hexagonal BaPbSe2 (P63/mmc), using the BaCaSe2 cell parameters; DFT-HSE06 (remark: without LO-TO splitting); highest zone-center phonon frequency 181 cm-1
Pd7In (I4/mmm), +2% uniaxial strain along [100]; PET-MAD-S 1.6 (machine-learned potential) (remark: without LO-TO splitting); highest zone-center phonon frequency 211 cm-1
orthorhombic NbNi2 (Cmcm); MACE-MPA-0 (machine-learned potential) (remark: without LO-TO splitting); highest zone-center phonon frequency 226 cm-1
trigonal ordered MgS0.5Te0.5 (P3m1), (0001) plane strained biaxially by +2.25%, remaining dimensions unchanged; DFT-HSE06 (remark: without LO-TO splitting); highest zone-center phonon frequency 331 cm-1
rhombohedral HgPb3Se3Te (R3m); DFT-HSE06 (remark: without LO-TO splitting); highest zone-center phonon frequency 170 cm-1
scheelite CaWO4, [110]–[001] shear strain: +1.12%; PET-MAD-S 1.6 (machine-learned potential) (remark: without LO-TO splitting); highest zone-center phonon frequency 934 cm-1; vs observed: unstrained CaWO4 (scheelite, I41/a): highest zone-centre phonon 912 cm⁻¹ (quoted from earlier observation)
NbAsP (C2/m), +1.2% shear strain between [001] and [010]; SevenNet-0 (machine-learned potential) (remark: without LO-TO splitting); highest zone-center phonon frequency 286 cm-1
tetragonal Na3TaSe4 (I-42m); DFT-PBEsol (remark: without LO-TO splitting); highest zone-center phonon frequency 275 cm-1
orthorhombic CdHg3Se2Te2 (Cmm2); DFT-r2SCAN (remark: without LO-TO splitting); highest zone-center phonon frequency 169 cm-1
trigonal Sc6O (P-31m), under an applied pressure of 2 GPa; MACE-MPA-0 (machine-learned potential) (remark: without LO-TO splitting); highest zone-center phonon frequency 393 cm-1
orthorhombic LaCoO3 (Imma); DFT-PBEsol (remark: without LO-TO splitting); highest zone-center phonon frequency 628 cm-1; vs observed: LaCoO3 (R-3c): highest zone-centre phonon 677 cm⁻¹ (Raman)
rhombohedral Mg3Zn2Se2Te3 (R3m); PET-OMat-S (machine-learned potential) (remark: without LO-TO splitting); highest zone-center phonon frequency 307 cm-1
NbAuAl2 (P4/mmm), -1% biaxial strain in the (100) plane; PET-OMat-S (machine-learned potential) (remark: without LO-TO splitting); highest zone-center phonon frequency 327 cm-1
Na2SrMgBi2 (P-4m2); DFT-HSE06 (remark: without LO-TO splitting); highest zone-center phonon frequency 185 cm-1
α-GeSe; r2SCAN+rVV10 (remark: without LO-TO splitting); highest zone-center phonon frequency 235 cm-1; vs observed: GeSe (gamma, hexagonal layered, P63mc): highest zone-centre phonon 269 cm⁻¹ (Raman spectroscopy)
monoclinic InGaB2As3Sb (Cm); DFT-r2SCAN (remark: without LO-TO splitting); highest zone-center phonon frequency 603 cm-1
rhombohedral Ga7As3Sb4 (R3m); DFT-PBEsol (remark: without LO-TO splitting); highest zone-center phonon frequency 253 cm-1
NaGaSe2 (P-3m1); DFT-PBEsol (remark: without LO-TO splitting); highest zone-center phonon frequency 243 cm-1
rhombohedral Al2GaB6 (R-3m); DFT (LDA) (remark: without LO-TO splitting); highest zone-center phonon frequency 962 cm-1
Sn2Cd4SeTe5 (P3m1); PET-MAD-S 1.6 (machine-learned potential) (remark: without LO-TO splitting); highest zone-center phonon frequency 135 cm-1
tetragonal CuAgB2S4 (I-4), +1.2% isotropic strain within the (100) plane; DFT-HSE06 (remark: without LO-TO splitting); highest zone-center phonon frequency 670 cm-1
Y4Al2O (I4/mmm); DFT-PBEsol (remark: without LO-TO splitting); highest zone-center phonon frequency 457 cm-1
YZn2Ga2 (I4/mmm), at 4.5 GPa; SevenNet-l3i5 (machine-learned potential) (remark: without LO-TO splitting); highest zone-center phonon frequency 260 cm-1
hexagonal BiSeBr (P63mc); PET-OMAD-S+D3(BJ) (machine-learned potential) (remark: without LO-TO splitting); highest zone-center phonon frequency 194 cm-1; vs observed: BiSeBr (Pnma): highest zone-centre phonon 180 cm⁻¹ (film, Raman)
tetragonal AuInGa2 (P4/mmm), using the AuInSn2 cell parameters; DFT-PBEsol (remark: without LO-TO splitting); highest zone-center phonon frequency 113 cm-1
cubic Ba2TiNbO6 (Fm-3m); MACE-MPA-0 (machine-learned potential) (remark: without LO-TO splitting); highest zone-center phonon frequency 608 cm-1
trigonal MgLaNi2P2 (P-3m1), -0.5% isotropic strain within the (11-20) plane; DFT-r2SCAN (remark: without LO-TO splitting); highest zone-center phonon frequency 320 cm-1
SrO3 (Aea2); DFT-r2SCAN (remark: without LO-TO splitting); highest zone-center phonon frequency 908 cm-1
rhombohedral Ba2GeAl (R3m); PET-OMAD-S (machine-learned potential) (remark: without LO-TO splitting); highest zone-center phonon frequency 321 cm-1
monoclinic LaY3Pd4O10 (Pm), +1.2% isotropic strain within the (001) plane; DFT-PBEsol (remark: without LO-TO splitting); highest zone-center phonon frequency 593 cm-1
monoclinic BaBeSnO4 (Cm); SevenNet-0+D3(BJ) (machine-learned potential) (remark: without LO-TO splitting); highest zone-center phonon frequency 782 cm-1
delta′-Ti2N (I41/amd), -1% isotropic strain within the (001) plane; DFT-HSE06 (remark: without LO-TO splitting); highest zone-center phonon frequency 671 cm-1